Calculated properties

| compound | space group | system | theory | remark | result | experiment |
|---|---|---|---|---|---|---|
| tetragonal MgHf₂Ir₃(101) | P4/mmm | 6.0 Å thick | LDA | - | electron work function 3.61 eV | - |
| tetragonal CdAs₂ | P4₁2₁2 | - | HSE06 | - | calculated direct gap Eg,dir 1.501 eV | - |
| rhombohedral HfPd₄Al₃ | R3̄m | Zr_Hf, on 1 of 4 sublattice sites | r2SCAN+rVV10 | - | substitutional energy 0.06 eV | - |
| Y2Ru3RhSi4 | P-4m2 | neutral Si interstitial, 30-atom cell | r2SCAN | - | maximum displacement of a host atom from its unrelaxed position 0.507 Å | - |
| monoclinic InGa₄N₅ | Cm | - | HSE06 | - | calculated widest DOS gap near the Fermi level EF 2.239 eV; calculated energy gap between occupied and unoccupied states 2.239 eV | In0.20Ga0.80N (alloy, P63mc): band gap = 2.4 eV (film, 298 K, n-type, corrected for Fermi energy using interpolated electron mass, resonant Raman scattering) |
| tetragonal BeZnTe₂ | P4̄m2 | neutral V_Zn, 32-atom supercell, elemental reference states | r2SCAN | - | energy of formation 2.54 eV | - |
| HfTi2C | Cmmm | (100) surface, 6.9 Å film | PET-MAD-S 1.6 (machine-learned potential) | - | γ_surf 2.11 J m-2 | - |
| tetragonal Ba₂Nb₅O₉ | P4/mmm | Hf_Nb (4-fold site), 20% Hf doping | LDA | - | electronic density of states near the Fermi level (within about 0.4 eV) 0.279 states/eV per atom | - |
| tetragonal ZrCoPt₂ | P4/mmm | Ir_Pt, on 1 of 16 sublattice sites | r2SCAN+rVV10 | - | electronic density of states near the Fermi level (within about 0.4 eV) 0.367 states/eV per atom; electron spin polarization in an energy window around EF -60.42 %; total magnetic moment per cell 8.168 μB; max. atomic spin moment ms 1.375 μB | - |
| HfVGe | P4/nmm | (100) surface, 7.3 Å film | HSE06 | - | electronic density of states near the Fermi level (within about 0.2 eV) 0.565 states/eV per atom | - |
| Ga3B15P16O2 | P3 | far pair | r2SCAN | - | d_min(O–O) 6.235 Å | - |
| L12 Pd3Sn | Pm-3m | Zn substituting for Sn, 1 in 8 | SOGGA | doubtful | substitutional energy 1.13 eV | - |
| monoclinic Cu₂In₂Sb(010) | C2/m | 11.5 Å thick | HSE06 | - | electron work function 4.37 eV | - |
| tetragonal Cu₈Al | I4/mmm | - | EAM (force field) | - | elastic modulus C44 83.24 GPa; Hill-averaged Poisson ratio 0.342; longitudinal sound velocity vl (polycrystalline) 5.070 km s⁻¹; shear sound speed (polycrystalline) 2.485 km s⁻¹; elastic Debye temperature θD 363.3 K | - |
| chalcopyrite AgGaSe2 | I-42d | Rh substituting for Ag, 1 in 8 | r2SCAN | - | lattice constant a 6.036 Å; c lattice constant 10.76 Å; average bond length at the dopant site (4 nearest neighbors) 2.451 Å; relative change in volume per atom -1.517 % | - |
| BaNiRuGe2 | I-4m2 | - | SevenNet-l3i5 (machine-learned potential) | doubtful: it relaxed to a cell whose proportions differ from the given one's by over 8% | elastic modulus C44 25.34 GPa; Hill-averaged Poisson ratio 0.321; longitudinal sound velocity vl (polycrystalline) 3.465 km s⁻¹; shear sound speed (polycrystalline) 1.780 km s⁻¹; elastic Debye temperature θD 215.2 K | - |
| tetragonal Sc₂NbSi₂ | P4/mbm | - | PBEsol | - | elastic modulus C33 157.8 GPa; elastic modulus C44 100.1 GPa; Hill-averaged Poisson ratio 0.211; longitudinal sound velocity vl (polycrystalline) 7.277 km s⁻¹; shear sound speed (polycrystalline) 4.402 km s⁻¹; elastic Debye temperature θD 558.9 K | - |
| Y2Au2Bi | P4/mbm | - | r2SCAN | - | electronic density of states near the Fermi level (within about 0.2 eV) 0.494 states/eV per atom | - |
| monoclinic Sb₂Se₃(010) | P2₁/m | 6.0 Å thick | SOGGA | doubtful: it includes the strain energy of another functional's geometry | γ_surf 0.46 J m-2 | - |
| rhombohedral Co₄NiAl₃ | R3m | - | EAM (force field) | without LO-TO splitting | highest optical phonon frequency at Γ 436 1/cm | - |
| orthorhombic LiBi₃O₄At₂(110) | Amm2 | 7.9 Å thick | HISS | - | electron affinity (EA) 2.98 eV | - |
| rhombohedral Hf₂V₃Pt | R3̄m | neutral v_Pt, 24-atom supercell, elemental reference states | rev-vdW-DF2 | doubtful: it includes the strain energy of another functional's geometry | energy of formation 5.45 eV | - |
| rhombohedral Cr₂GaN(112̄0) | R3m | 4.2 Å thick | r2SCAN | doubtful | magnetic moment per atom 0.69 μ_B/atom | - |
| hexagonal ScSH(112̄0) | P6̄m2 | 8.7 Å thick | r2SCAN+D3(BJ)-ATM | - | γ_surf 1.47 J m-2 | - |
| orthorhombic Li₂ZrO₃(100) | Cmmm | 4.2 Å thick | HSE06 | - | calculated band-gap energy 5.64 eV | bulk Li2ZrO3 (C2/c): smallest direct gap = 5.5 eV (powder, UV-vis diffuse reflectance) |
| hexagonal NbCu₂(101̄0) | P6₃/mmc | 8.4 Å thick | PBEsol | - | electron work function 4.22 eV | - |
| trigonal Ta₅Mo₄ | P3̄m1 | Mn_Mo (next to 8 Ta), on 1 of 16 sublattice sites | HISS | - | electronic density of states near the Fermi level (within about 0.4 eV) 0.620 states/eV per atom | - |
| monoclinic Sc₆PtSe₅ | C2/m | - | PBEsol | - | mean atomic volume 19.8 Å3/atom | - |
| tetragonal Mg₈La | I4/mmm | - | SevenNet-0 (machine-learned potential) | doubtful: it relaxed to a cell whose proportions differ from the given one's by over 8% | formation energy -0.01 eV atom⁻¹ | - |
| hexagonal TiTe₂ | P6₃mc | - | PBEsol+DMFT | - | max. long-lived d moment (PM state) 0.117 μB; max. d-shell μ_inst 1.543 μB; quasiparticle mass enhancement 1.151 | - |
| tetragonal Ca₂Cu₃InSn₄ | P4̄m2 | - | PET-OMat-S (machine-learned potential) | - | mean atomic volume 23.1 Å3/atom | - |
| monoclinic ZrRu₁₇ | C2/m | pair in the close arrangement | optB88-vdW | doubtful: it includes the strain energy of another functional's geometry | pair binding energy (negative = bound) 0.228 eV | - |